formula  space group  case  method  remark  result  experiment
CoIrSi2W2  No. 166  -  HSE03  -  V/N 15.7 Å³ per atom  -
SnTaTe6Ti  No. 156  -  LDA  -  density of states within about 0.2 eV of the Fermi energy 0.656 states/eV per atom  -
AlB2Fe2 MAB phase  -  under +5.4% shear between [100] and [001]  PBEsol  -  total magnetic moment per atom 0.47 Bohr magnetons per atom  unstrained AlB2Fe2 (orthorhombic AlB2Fe2 type, Cmmm): saturation moment per atom 0.5 μB (powder, SQUID magnetometry)
AlAuB4  No. 191  pressurized to 3 GPa  LDA  -  density of states within about 0.2 eV of the Fermi energy 0.151 states/eV per atom  -
S3SeW2  No. 8  -  r2SCAN+D3(BJ)  doubtful  electron effective mass m* 0.54 m_0  -
Ge3PbSiSn  No. 8  Cm configuration, 71% heteroatomic pairs  r²SCAN  -  V/N 27.0 Å³ per atom  -
Cd3MgSe3Te  No. 156  lattice parameters set to MgZn3Se3Te values  HSE06  -  calculated minimum vertical band gap 1.430 eV  -
S4Se2V3  No. 156  -  MS0  -  density of states within about 0.2 eV of the Fermi energy 0.114 states/eV per atom; spin polarization P close to the Fermi level 87.76 %; maximum atom-resolved spin moment 1.099 μ_B  -
AuNbPd2  No. 166  -  LDA  doubtful: it includes the strain energy of another functional's geometry  ΔEf -0.19 eV per atom  -
Mo2Ta2W3  No. 166  -  EAM (force field)  without LO-TO splitting  highest phonon wavenumber at q = 0 (without LO–TO splitting) 231 cm⁻¹  -
SbSe2  Pa-3  -  HSE12  -  calculated bandgap energy 0.00 eV  -
MgZrF6 (magnesium fluorozirconate)  No. 123  +1.6% equibiaxial strain in (001)  LDA  -  E(ε) − E(0) 6.960 meV/atom; mean in-plane stress (negative in compression) 4.091 GPa  -
AuEu2Ge  No. 225  under +0.75% shear between [001] and [110]  PBEsol  -  density of states within about 0.2 eV of the Fermi energy 3.246 states/eV per atom; ⟨vF⟩ 0.795 10⁵ m/s; spin polarization P close to the Fermi level 87.74 %; maximum atom-resolved spin moment 6.472 μ_B; E(ε) − E(0) 0.140 meV/atom; tangential stress 0.251 GPa  -
Sn2Te5  C2/m  -  PET-MAD-S 1.6 (machine-learned potential)  -  arithmetic mean of the Voigt and Reuss shear moduli 10.40 GPa; Hill Young's modulus EH 25.24 GPa; νH 0.214; polycrystalline P-wave velocity 2.241 km s⁻¹; polycrystalline shear wave velocity 1.352 km s⁻¹; elastic Debye temperature θD 134.2 K  -
GePd2Si  No. 26  lattice parameters set to Ni2GeSi values  revTPSS  -  density of states within about 0.2 eV of the Fermi energy 0.226 states/eV per atom  -
Ca6IrO  No. 162  -  LDA  doubtful: it includes the strain energy of another functional's geometry  ΔEf -0.78 eV per atom  -
BaO12Sr3Zr4  No. 38  -  PBEsol  -  electron effective mass m* 0.64 m_0  -
CdClI  P21/m  -  HSE06  -  calculated bandgap energy 3.36 eV  -
Ga5InP3Sb3  No. 156  -  r²SCAN  -  ΔEf -0.24 eV per atom  -
Al2Ga5P4Sb3  No. 160  +2.4% biaxial strain in (10-10), no Poisson relaxation  r²SCAN  -  calculated bandgap energy 0.00 eV  -
AlBi2InN4Sc8  No. 44  +3% biaxial strain in (001), no Poisson relaxation  HSE06  -  calculated bandgap energy 0.00 eV  -
Be2HgSe5Zn2  No. 160  uniaxially strained by -1.5% along [11-20]  PBEsol  -  electron effective mass m* 0.11 m_0  -
GeSc2Se4  No. 1  P1 configuration, 61% heteroatomic pairs  r²SCAN  -  V/N 24.3 Å³ per atom  -
BaBi4O12Sr  No. 12  -  mBJ  -  calculated minimum vertical band gap 2.558 eV  -
B2CoFe  No. 38  -  AM05  -  density of states within about 0.2 eV of the Fermi energy 0.700 states/eV per atom; ⟨vF⟩ 1.975 10⁵ m/s; spin polarization P close to the Fermi level -32.18 %; maximum atom-resolved spin moment 0.814 μ_B  -
BrLaO2Sn  No. 107  -  PBEsol  -  ΔEf -2.39 eV per atom  -
ZrO2  P42/nmc  +0.75% shear strain between [100] and [001]  r²SCAN  doubtful  mh* (harmonic average over directions) 1.524 m_0  -
AgHfTi  No. 123  -  vdW-DF  -  density of states within about 0.2 eV of the Fermi energy 0.550 states/eV per atom  -
Ir2TiVY  No. 119  -  HSE06  -  lowest zone-centre optic mode frequency (negative when imaginary) 117.4 cm⁻¹  -
Sr2AuO2I  R-3m  -  MACE-MPA-0 (machine-learned potential)  -  ΔEf -2.00 eV per atom  -
CrGeMnV  No. 216  uniaxially strained by -1.2% along [110]  r2SCAN-L  doubtful  total magnetic moment per atom 0.50 Bohr magnetons per atom  -
In5N2P2Sb  R3m  at 1 GPa  PBEsol  -  V/N 22.3 Å³ per atom  -